[DFT (PBE)] Co2AlGa [P4/mmm]: density = 7.569 g/cc, mean distance to the closest neighbouring atom = 2.482 Å, average bond length from Ga to its 8 closest atoms = 2.482 Å, average bond length from Al to its 8 closest atoms = 2.482 Å
[DFT (LDA)] rhombohedral BiSbSeTe2 [No. 160], isolated sheet, 2-layer stack (remark: doubtful): electron affinity (EA) = 4.2 eV
[DFT (PBEsol)] orthorhombic TaWN2 [No. 25], fluorine atom occupying a nitrogen lattice site (next to 4 Ta and 2 W), doped with 6.25% fluorine (remark: doubtful: the result may have an error that comes from the set-up or the analysis): average nearest-neighbor distance at the 6-coordinate dopant site = 2.242 Å
[DFT (r2SCAN)] orthorhombic W3Mo2(010) surface [No. 69], 8.9 Å thin film: surface energy = 3.3 J/m2
[DFT (PBEsol)] Al2PAs [R3m], (11-20) surface, 17.7 Å film: surface energy = 0.9 J/m2
[DFT (LDA)] cubic zirconium oxysulfide(001) surface, 11.3 Å thin film: mean distance to the closest neighbouring atom = 2.166 Å, film thickness (nucleus to nucleus) = 9.683 Å, minimum distance between any two atoms = 1.889 Å
[PET-OMat-S (machine-learned potential)] 2H-vanadium disulfide, isolated sheet, number of layers: 1 (remark: doubtful: it includes the strain energy of another functional's geometry): ΔE_f = -0.9 eV/atom
[LDA+U] orthorhombic Cu2CoO3(100) surface [No. 59], 5.7 Å thin film (remark: not the ground state): total magnetic moment per atom = 0.5 μ_B/atom
[MS2] AlIn2GaAs4 [P-42m] (remark: doubtful: it includes the strain energy of another functional's geometry): ΔE_f = -0.3 eV/atom
[MACE-MPA-0 (machine-learned potential)] KMo2AgC2 [P-6m2], neutral Ag vacancy, 24-atom cell, from the pure elements: E_form = 0.8 eV
[DFT (r2SCAN)] orthorhombic barium plumbate: density = 8.257 g/cc, mean distance to the closest neighbouring atom = 2.275 Å, cell length a = 6.046 Å, b-axis length = 8.536 Å, lattice parameter c = 6.118 Å, average bond length from Pb to its 6 closest atoms = 2.172 Å; vs measured: a = 6.02, b = 6.063, c = 8.501 Å (orthorhombic distorted perovskite, ceramic, 300 K, Ibmm setting, X-ray powder diffraction, on the paper's own axes); BaPbO3 (perovskite type): density 8.352 g/cm³ (X-ray cell volume)
[DFT (PBE)] monoclinic CsRbGa2S4(100) surface [No. 5], 10.6 Å thin film: surface energy = 0.2 J/m2